Computed values

A two-dimensional crystal of monoclinic PtSnS<sub>4</sub> (No. 12) (1 layer) was studied in HSE06@PBE, where its calculated band gap E<sub>g</sub> equals 2.47 eV.

A two-dimensional crystal of rhombohedral GaInS<sub>2</sub> (No. 160) (3 layers) was studied in PBE0@PBE (remark: doubtful), where its EA equals 3.66 eV.

A substitutional C impurity at the N site (next to 2 Ge and 2 Hf) in orthorhombic Hf<sub>3</sub>Ge<sub>3</sub>N<sub>8</sub> (No. 44) (1 in 16) was studied in HSE06 hybrid DFT, where its calculated widest gap in the density of states around E<sub>F</sub> equals 1.211 eV, its calculated HOMO-LUMO energy gap ΔE<sub>HL</sub> equals 1.211 eV, its net spin magnetisation per cell equals 1 μ_B and its max. atomic spin moment m<sub>s</sub> equals 0.400 μ_B.

Within WC, rhombohedral Ti<sub>4</sub>ZrN<sub>5</sub> (No. 166) is found to have a near-Fermi-level density of states (DOS, window half-width ≈ 0.4 eV) of 0.394 states/eV per atom.

A neutral vacancy on the Ge sublattice in rhombohedral Sn<sub>2</sub>CGe (No. 160) (28-atom cell) was studied in r2SCAN meta-GGA, where its near-Fermi-level density of states (DOS, window half-width ≈ 0.4 eV) equals 0.174 states/eV per atom.

Within DFT (PBE), a (11-20)-oriented surface of rhombohedral AgGdS<sub>2</sub> (No. 160) (8.8 Å film) is found to have an ionization potential of 4.73 eV.

Within DFT (PBE), tetragonal AlScN<sub>2</sub> (No. 115) is found to have a harmonic mean of the directional hole effective masses of 1.946 mₑ, a Γ-point frequency of the computational cell's topmost phonon branch of 650.5 cm⁻¹ and an alloy formation enthalpy from the F-43m parent compounds AlN and ScN of 106.2 meV/atom.

In the lab, Ga2O3 (C2/m) shows an electron affinity of 4 eV. A (0001)-oriented surface of corundum-type gallium oxide (6.7 Å film) was studied in r2SCAN meta-GGA, where its EA equals 3.58 eV.

When bulk Si3N4 (Fd-3m) is measured, the band gap is 4.85 eV (powder, soft X-ray emission and absorption). A (0001)-oriented surface of β-silicon nitride (5.8 Å film) was studied in DFT-LDA, where its calculated band gap E<sub>g</sub> equals 2.28 eV.

Within PBE+D3(BJ), a two-dimensional crystal of monoclinic W<sub>2</sub>SSe<sub>3</sub> (No. 11) (1 layer) is found to have an energy of cleavage of 0.57 J/m².

A neutral Sn vacancy (site 1 of 3) in Sn3Ge3N8 (Pm) (28-atom cell) was studied in HSEsol, where its calculated widest gap in the density of states around E<sub>F</sub> equals 1.268 eV, its calculated HOMO-LUMO energy gap ΔE<sub>HL</sub> equals 1.268 eV, its net spin magnetisation per cell equals 4 μ_B and its max. atomic spin moment m<sub>s</sub> equals 0.632 μ_B.

A (001) film of WNbSi4 (about 12 Å thick, with As for the outermost Si) was studied in DFT (PBEsol), where its WF equals 4.76 eV.